Computed values

r2SCAN run on Ba2AcNb7O17 in P2/m finished: volumetric mass density = 6.39 g/cm3, decomposition energy (negative if stable) = 46 meV/atom, atomisation energy per atom = 6.74 eV atom⁻¹, electronic density of states at the Fermi level N(EF) = 0.15 per eV per atom
r2SCAN+rVV10 run on cubic perovskite SnCsBr₃ finished: effective mass of electrons = 0.26 mₑ
r2SCAN+rVV10 run on rhombohedral CaHBr in R3̄m, #166 finished: volumetric mass density = 2.99 g/cm3, atomisation energy per atom = 3.46 eV atom⁻¹; vs experiment: CaHBr (PbFCl type, P4/nmm): density = 3.41 g/cm³
PBEsol run on monoclinic ThSr₂S₃ in C2/m, #12, wavelength: 633, thickness: 200 finished: lowest plasma energy ħω_p over all polarisations = 3.50 eV, second-highest principal plasma energy divided by the highest = 0.99, optical reflectance for 633 nm light = 14 %, −ε1/ε2 at 633 nm = 0.00, L* value = 42, CIELAB a* = -5
r2SCAN+rVV10 run on ThBi2 in P4/nmm finished: hyperbolic bandwidth = 0.00 eV, chroma C* = 4, L* value = 75, CIELAB a* = -3, b* value = -3, lowest plasma energy ħω_p over all polarisations = 2.98 eV
linear response in PBEsol run on cubic Ag₃Pt in Pm3̄m, #221 finished: electron-phonon coupling constant λ = 0.14
r2SCAN run on Cs2CaSnF6 in Fm-3m finished: magnetic moment = 0.00 Bohr magnetons per atom
HSE06 run on monoclinic BiCaO₂Br in P2₁/m, #11 finished: magnetic moment = 0.00 Bohr magnetons per atom
PBEsol run on BaPt2Al2 in I4/mmm finished: cell volume per atom = 20.7 A^3/atom
r2SCAN+rVV10 run on orthorhombic AgCsICl in Cmc2₁, #36 finished: magnetic moment = 0.00 Bohr magnetons per atom
r2SCAN+rVV10 run on NaTlCl3 in R3 (remark: without LO-TO splitting) finished: top zone-centre optical mode = 263 cm^-1
r2SCAN run on α-Ga₂O₃ in R3̄c, #167 finished: static relative permittivity = 14.2; vs experiment: Ga2O3 (alpha, corundum, R-3c): static permittivity = 18.01 (film, along c, 300 K, infrared ellipsometry with LST relation)
r2SCAN run on tetragonal BeNbB in I4₁md, #109 finished: volumetric mass density = 6.20 g/cm3, decomposition energy (negative if stable) = -77 meV/atom, atomisation energy per atom = 6.18 eV atom⁻¹, electronic density of states at the Fermi level N(EF) = 0.06 per eV per atom
HSE06 run on cubic CaLi₂C in Fm3̄m, #225 finished: calculated band gap Eg = 1.22 eV
r2SCAN run on tetragonal Sr₄As₂O in I4/mmm, #139 finished: ε_inf = 6.70, lowest optical phonon frequency ω_opt(Γ) = 50 cm^-1, highest phonon frequency at Γ with the non-analytical term correction = 395 cm^-1, mean wavenumber of the polar vibrational modes = 60 cm^-1
HSE06 run on NbI2Cl3 in P-1 finished: calculated minimum direct band gap = 2.04 eV
PBEsol run on RaPd2Ge in Pmmn finished: phonon-limited electrical resistivity at room temperature in the lowest-resistivity direction = 15.58 micro-ohm cm, resistivity anisotropy ρ_max/ρ_min = 10.28, ρph(77 K) from Ziman's resistivity formula = 4.94 micro-ohm cm, phonon-limited (1/ρ)(dρ/dT) at room temperature = 0.35 % per K, electron mean free time in the Drude model at room temperature = 14.9 fs, ħω_p (PBEsol) = 3.69 eV
HSE06 run on delafossite AgLuO₂ finished: calculated minimum direct band gap = 4.34 eV
r2SCAN run on cubic Be₃ZnSe₄ in P4̄3m, #215 finished: E_form = -0.89 eV atom⁻¹
r2SCAN run on AgHg(CO3)F in P1 finished: calculated minimum direct band gap = 1.19 eV
the Bethe-Salpeter equation (on r2SCAN's bands) run on tetragonal Li₅Si₃B₅O₁₆ in P4̄, #81, gap: G0W0 finished: BSE binding energy of the lowest singlet exciton = 0.886 eV, splitting between the lowest singlet and the first non-dark singlet = 0.000 meV, E(S1) − E(T1) = 63.5 meV
r2SCAN+U run on monoclinic CoF₃ in C2/c, #15 finished: cell volume per atom = 12.0 A^3/atom; vs experiment: CoF3 (R-3c): volume = 12.09 Å³/atom (diffraction)
strained cells' stresses (r2SCAN) run on rhombohedral RhLiS₂ in R3̄m, #166, temperature: 300, bands: hse06, carriers: holes, doping: 19 finished: AMSET input longitudinal modulus = 120 GPa
HSE06 run on stannite-type SnHgCu₂S₄ finished: E_form = -0.41 eV atom⁻¹